Calculated properties

| Crystal | Symmetry | observed | Functional | Remark | Cell volume per atom [Å³ per atom] |
|---|---|---|---|---|---|
| Mg3SiO5 | No. 129 | - | rigid-ion Morse (force field) | - | 10.7 |
| SrCaCd4Sb4 | No. 164 | - | DFT (PBEsol) | - | 28.8 |
| TiVO4 | No. 119 | - | PET-OMat-S (machine-learned potential) | - | 11.6 |
| Pt2Ni2Pd | No. 8 | - | DFT-LDA | - | 12.9 |
| In5AlGa2P3Sb5 | No. 6 | - | r2SCAN meta-GGA | - | 29.1 |
| W2MoSi6 | No. 69 | - | DFT (PBEsol) | - | 13.3 |
| Al6AsP2Sb3 | No. 8 | - | r2SCAN meta-GGA | - | 25.2 |
| NiO | No. 225 | volume = 9.08 Å³/atom (diffraction) | DFT (PBE) | not the ground state | 9.3 |